CaC2-type BaO2 | DFT-PBEsol (remark: without LO-TO splitting) | ω_max(Γ) 919 cm^-1 [observed: highest zone-centre phonon = 843 cm⁻¹ (powder, Raman)]
TaMoSi4C6 [No. 156] | LAK | electronic density of states near the Fermi level (within about 0.4 eV) 0.279 states/eV per atom
ordered Ge0.5Si0.5C [No. 115], +3% biaxial strain in the (001) plane | DFT-r2SCAN | strain energy per atom 24.38 meV per atom | mean in-plane stress (negative in compression) 11.37 GPa
Rb2Cu2OSe [No. 38] | DFT-PBEsol | calculated smallest direct gap 1.095 eV
Ti2PtS4Se2 [P3m1] | rVV10 | average volume per atom 20.7 Å³ per atom
BaAu2P4 [No. 70], -1% biaxial strain in the (010) plane | DFT-HSE06 | lowest q = 0 optical phonon frequency ν_opt (minus sign if imaginary) 22.83 cm^-1
TaPO5 [P4/nmm], at 10 GPa | DFT-PBEsol | calculated smallest direct gap 4.308 eV
SrInAgSe3 [No. 63] | DFT-r2SCAN | density ρ 6.053 g cm⁻³ | avg. NN distance rNN 2.726 Å | cell length a 4.142 Å | unit-cell edge length b 13.38 Å | c lattice constant 10.83 Å | mean distance d_avg of the 6 nearest atoms from the In site 2.855 Å
Fr2KLaI6 [No. 225] | SCAN+rVV10 | heat of formation -1.91 eV per atom
LaYPd2 [No. 123] | DFT (LDA) | electronic density of states near the Fermi level (within about 0.2 eV) 0.851 states/eV per atom | mean carrier speed at the Fermi energy 4.502 10⁵ m/s
HfVS2Te2 [No. 187], on the lattice of HfMoS2Te2 | rVV10 | lowest q = 0 optical phonon frequency ν_opt (minus sign if imaginary) 19.58 cm^-1
ordered MgAl1.5Ga0.5O4 [No. 8] | DFT-PBEsol | modulus of rigidity (Hill average) 113.5 GPa | E_Hill 286.7 GPa | highest zone-center phonon frequency of the computed cell 770.2 cm^-1 | E_mix (ref. MgAl2O4 and MgGa2O4, both Cmcm) 5.160 meV per atom | ν_VRH 0.263 | longitudinal wave velocity of the polycrystalline aggregate 8.944 km s⁻¹
Ca2ThTe3S [No. 38] | r2SCAN+D3(BJ)-ATM (remark: doubtful) | direction-averaged hole mass mh (harmonic mean) 1.473 m_0
Ca2MnO3 [No. 71] | DFT-HSE06 | cell length a 3.295 Å | unit-cell edge length b 4.710 Å | c lattice constant 9.873 Å | density ρ 3.969 g cm⁻³ | avg. NN distance rNN 2.291 Å
K3SbTe3 [No. 160] | DFT-PBEsol (remark: without LO-TO splitting) | ω_max(Γ) 165 cm^-1
Mg2BrI3 [Pm], +1.5% uniaxial strain along [010] | HSE06+D3 | average volume per atom 33.7 Å³ per atom